DFT results

Cu14ZnIn in P4/mmm by DFT (r2SCAN) => lattice constant a 5.183 angstrom, length of lattice vector c 7.252 angstrom
GaAlO3 in No. 8, gallium-site mercury (Hg_{Ga}) (site 2 of 3), 1 in 9 by hybrid DFT (HSE06) => lattice constant a 16.01 angstrom, unit cell dimension b 3.102 angstrom, length of lattice vector c 6.152 angstrom, ⟨dNN⟩ (dopant site, 6-fold coordination) 2.244 angstrom, volume change per atom 1.899 %
PtAl3 in No. 62 by DFT (PBEsol) => lattice constant a 6.829 angstrom, unit cell dimension b 7.635 angstrom, length of lattice vector c 4.978 angstrom, density ρ 7.064 g/cm^3, avg. NN distance rNN 2.527 angstrom, minimum nearest-neighbour distance 2.524 angstrom
Cd4ZnS4Te in No. 119 by DFT (r2SCAN) => lattice constant a 4.182 angstrom, length of lattice vector c 29.55 angstrom
TaZn2Al5 in No. 12 by DFT (r2SCAN) => lattice constant a 5.553 angstrom, unit cell dimension b 5.429 angstrom, length of lattice vector c 8.591 angstrom
Ga3AlAs4 in P-4m2, Se substituting for As (next to 2 Al and 2 Ga), 1 in 16 by DFT (r2SCAN) => lattice constant a 4.035 angstrom, length of lattice vector c 11.32 angstrom, ⟨dNN⟩ (dopant site, 4-fold coordination) 2.560 angstrom, volume change per atom 1.087 %
MgScGa in No. 194 by DFT (r2SCAN) => lattice constant a 4.755 angstrom, length of lattice vector c 5.877 angstrom
MgPd2Sb in Fm-3m by DFT (r2SCAN) => lattice constant a 6.489 angstrom [measured: a = 6.452 Å (full Heusler (MnCu2Al type), 300 K, powder XRD)]
BiVO4 in C2, Pb substituting for Bi, 1 in 4 by hybrid DFT (HSE06) => lattice constant a 7.991 angstrom, unit cell dimension b 5.901 angstrom, length of lattice vector c 5.379 angstrom, ⟨dNN⟩ (dopant site, 4-fold coordination) 2.195 angstrom, volume change per atom 4.426 %
gamma-nickel by DFT (PBEsol) => lattice constant a 3.462 angstrom [measured: a = 3.524 Å (fcc, 298 K)]
α-titanium in No. 194 by DFT (PBEsol) => lattice constant a 2.896 angstrom, length of lattice vector c 4.578 angstrom, density ρ 4.779 g/cm^3, avg. NN distance rNN 2.835 angstrom, Ti–neighbour distance averaged over the 12 closest atoms 2.866 angstrom [measured: a = 2.95, c = 4.72 Å, density 4.505 g/cm³ (α, hexagonal, 293 K)]
Mo2RuAl5 in No. 123, ruthenium-site palladium (Pd_{Ru}), 1 in 4 by DFT (PBEsol) => lattice constant a 3.801 angstrom, length of lattice vector c 8.167 angstrom, ⟨dNN⟩ (dopant site, 12-fold coordination) 2.743 angstrom, volume change per atom 0.550 %